{"formula": "ordered Cs0.2K0.8H", "sg": "C2/m, no. 12", "xc": "r²SCAN", "lattice constant a [Å]": 13.63, "lattice constant b [Å]": 4.090, "lattice constant c [Å]": 10.13, "density [g/cm³]": 1.987, "mean distance to the nearest neighbour [Å]": 2.798, "β of the conventional cell [°]": 119.4}
{"formula": "CsLi2TeCl", "sg": "I4mm", "xc": "GGA-PBEsol", "lattice constant a [Å]": 4.494, "lattice constant c [Å]": 13.98, "density [g/cm³]": 3.643, "mean distance to the nearest neighbour [Å]": 2.832}
{"formula": "Ta5VCN5", "sg": "P3m1, no. 156", "xc": "r²SCAN", "lattice constant a [Å]": 2.930, "lattice constant c [Å]": 17.02, "density [g/cm³]": 13.62, "mean distance to the nearest neighbour [Å]": 2.191}
{"formula": "Ba3FeNb2O9", "sg": "P-3m1, no. 164", "xc": "GGA-PBEsol", "lattice constant a [Å]": 5.734, "lattice constant c [Å]": 7.039, "density [g/cm³]": 6.610, "mean distance to the nearest neighbour [Å]": 2.160}
{"formula": "gamma-TiCu", "case": "+1.5% biaxial strain parallel to (110)", "xc": "r²SCAN", "lattice constant a [Å]": 3.108, "lattice constant c [Å]": 5.950, "density [g/cm³]": 6.440, "mean distance to the nearest neighbour [Å]": 2.570, "shortest distance from Cu to its first shell of neighbours [Å]": 2.524, "longest distance from Cu to its first shell of neighbours [Å]": 2.753, "experiment": "unstrained TiCu (amorphous): density = 6.25 g/cm³; unstrained TiCu (TiCu type (B11), P4/nmm): a = 3.11 Å (Ti-rich side)"}
{"formula": "CdZnGe2Bi4", "sg": "I-4", "xc": "r²SCAN", "lattice constant a [Å]": 6.470, "lattice constant c [Å]": 12.70, "density [g/cm³]": 7.243, "mean distance to the nearest neighbour [Å]": 2.762, "shortest distance from Bi to its first shell of neighbours [Å]": 2.739, "longest distance from Bi to its first shell of neighbours [Å]": 2.872}
{"formula": "Cs2KZrOH5", "sg": "I4mm", "xc": "r²SCAN", "lattice constant a [Å]": 6.581, "lattice constant c [Å]": 9.558, "density [g/cm³]": 3.347, "mean distance to the nearest neighbour [Å]": 2.316, "shortest distance from Cs to its first shell of neighbours [Å]": 3.238, "longest distance from Cs to its first shell of neighbours [Å]": 3.469}
{"formula": "NaYSSe", "sg": "R3m, no. 160", "xc": "HSE", "lattice constant a [Å]": 4.046, "lattice constant c [Å]": 20.42, "density [g/cm³]": 3.834, "mean distance to the nearest neighbour [Å]": 2.833}
{"formula": "Ag2O3", "sg": "Fdd2, no. 43", "case": "-2% biaxial strain parallel to (100)", "xc": "HSE", "lattice constant a [Å]": 10.57, "lattice constant b [Å]": 12.49, "lattice constant c [Å]": 3.742, "density [g/cm³]": 7.096, "mean distance to the nearest neighbour [Å]": 1.954, "shortest distance from Ag to its first shell of neighbours [Å]": 1.936, "experiment": "Ag2O3 (Fdd2): a = 10.49, b = 12.869, c = 3.664 Å (diffraction, on the paper's own axes); unstrained Ag2O3 (Fdd2): density = 7.084 g/cm³"}
{"formula": "PrIrPt", "sg": "Imma, no. 74", "xc": "GGA-PBEsol", "lattice constant a [Å]": 5.319, "lattice constant b [Å]": 5.384, "lattice constant c [Å]": 7.595, "density [g/cm³]": 16.13, "mean distance to the nearest neighbour [Å]": 2.824, "shortest distance from Ir to its first shell of neighbours [Å]": 2.680}
{"formula": "Ba4SeTe3", "sg": "Pmmm", "case": "-1.6% biaxial strain in the (001) plane", "xc": "r²SCAN", "lattice constant a [Å]": 4.834, "lattice constant b [Å]": 6.864, "lattice constant c [Å]": 9.976, "density [g/cm³]": 5.073, "mean distance to the nearest neighbour [Å]": 3.413, "shortest distance from Te to its first shell of neighbours [Å]": 3.432}
{"formula": "Ga3AlNAs3", "sg": "Pm, no. 6", "case": "+1% biaxial strain parallel to (001)", "xc": "r²SCAN", "lattice constant a [Å]": 6.272, "lattice constant b [Å]": 3.786, "lattice constant c [Å]": 6.556, "density [g/cm³]": 5.066, "mean distance to the nearest neighbour [Å]": 2.215, "shortest distance from As to its first shell of neighbours [Å]": 2.367}
{"formula": "K2PtS2", "sg": "Cmc2_1, no. 36", "case": "P = 4 GPa", "xc": "r²SCAN", "lattice constant a [Å]": 3.575, "lattice constant b [Å]": 11.18, "lattice constant c [Å]": 11.41, "density [g/cm³]": 4.913, "mean distance to the nearest neighbour [Å]": 2.635, "shortest distance from K to its first shell of neighbours [Å]": 2.995}
{"formula": "Ag2Cu2TiTe4", "sg": "I-42m", "case": "-0.75% biaxial strain in the (001) plane", "xc": "HSE", "lattice constant a [Å]": 6.070, "lattice constant c [Å]": 13.14, "density [g/cm³]": 6.179, "mean distance to the nearest neighbour [Å]": 2.637, "shortest distance from Ti to its first shell of neighbours [Å]": 2.634, "longest distance from Ti to its first shell of neighbours [Å]": 2.634}
{"formula": "LaRh3B", "sg": "Pm-3m", "xc": "r²SCAN", "lattice constant a [Å]": 4.258, "density [g/cm³]": 9.861, "mean distance to the nearest neighbour [Å]": 2.305, "experiment": "a = 4.256 Å (diffraction)"}
{"formula": "Cu3Au2Sn", "sg": "C2/m, no. 12", "xc": "r²SCAN", "lattice constant a [Å]": 8.910, "lattice constant c [Å]": 6.420, "density [g/cm³]": 12.50, "mean distance to the nearest neighbour [Å]": 2.626, "β of the conventional cell [°]": 109.7, "shortest distance from Au to its first shell of neighbours [Å]": 2.618}